First-principles data

| Compound | Symmetry | Case | Functional | Remark | Result | measured |
|---|---|---|---|---|---|---|
| hexagonal SnC<sub>6</sub> | P6/mmm | - | optB88-vdW | - | density of states within about 0.2 eV of the Fermi energy 0.256 states/eV per atom | - |
| CsSrCl3 | Cm | +1.5% uniaxial strain along [100], other dimensions held | optB88-vdW | doubtful | orientationally averaged effective hole mass (harmonic average) 2.170 m0; ΔE vs. the undeformed cell 1.005 meV atom⁻¹; axial stress under uniaxial loading (tensile positive) 0.580 GPa | - |
| CdTe | P6422 | +2% uniaxial strain along [0001] | PBE | - | ΔE vs. the undeformed cell 1.558 meV atom⁻¹; axial stress under uniaxial loading (tensile positive) 0.802 GPa | - |
| orthorhombic Co<sub>2</sub>ZrSnH<sub>6</sub> | Amm2 | spins ferromagnetic | optB86b-vdW | - | density of states within about 0.2 eV of the Fermi energy 0.484 states/eV per atom; electron spin polarization in an energy window around E<sub>F</sub> -2.87 % | - |
| GST124 | - | two-dimensional structure | PBE | - | lowest zone-center optical phonon frequency (negative if imaginary) 27.34 cm^-1 | - |
| BiAlMg14 | P-6m2 | - | PBE | - | formation energy from the elements -0.01 eV atom⁻¹ | - |
| orthorhombic tantala | Cmmm | - | MACE-MPA-0+D3(BJ) (machine-learned potential) | - | cell volume per atom 14.1 Å³ per atom | Ta2O5 (Pmmm): volume 12.73 Å³/atom (diffraction) |
| monoclinic LuLa<sub>4</sub>Sc<sub>3</sub>Si<sub>4</sub> | C2/m | +0.5% uniaxial strain along [001] | WC | - | density of states within about 0.4 eV of the Fermi energy 1.096 states/eV per atom | - |
| hexagonal In<sub>2</sub>Bi | P6/mmm | - | PET-OMAD-S (machine-learned potential) | - | cell volume per atom 27.7 Å³ per atom | - |
| NaMo2O4 | I41/amd | - | WC | doubtful: it includes the strain energy of another functional's geometry | formation energy from the elements -1.66 eV atom⁻¹ | - |
| monoclinic ordered NiGe<sub>0.5</sub>Si<sub>0.5</sub> | P2<sub>1</sub> | -2.4% biaxial strain in the (001) plane | MACE-MPA-0 (machine-learned potential) | - | cell volume per atom 12.0 Å³ per atom | - |
| trigonal AuSb<sub>2</sub>GaTe<sub>5</sub> | P-3m1 | P-3m1 order with 33% unlike pairs | rVV10 | - | ρ 6.992 g/cm^3; ⟨d<sub>NN</sub>⟩ 3.015 Å; cell parameter a 4.333 Å; unit-cell edge length c 33.55 Å | - |
| trigonal In<sub>2</sub>Ga<sub>2</sub>SSe<sub>3</sub> | P3m1 | at 2 GPa | GW (G₀W₀@PBE) | - | calculated energy gap 1.37 eV | - |
| monoclinic CoPtNi<sub>2</sub>Si<sub>4</sub> | Pm | - | PBEsol | - | density of states within about 0.2 eV of the Fermi energy 0.287 states/eV per atom | - |
| HfMoN2 | P-6m2 | - | PBEsol | - | lowest zone-center optical phonon frequency (negative if imaginary) 156.6 cm^-1 | - |
| Ag2Li4BiSb | P4/nmm | - | PET-OMat-S (machine-learned potential) | - | cell volume per atom 18.9 Å³ per atom | - |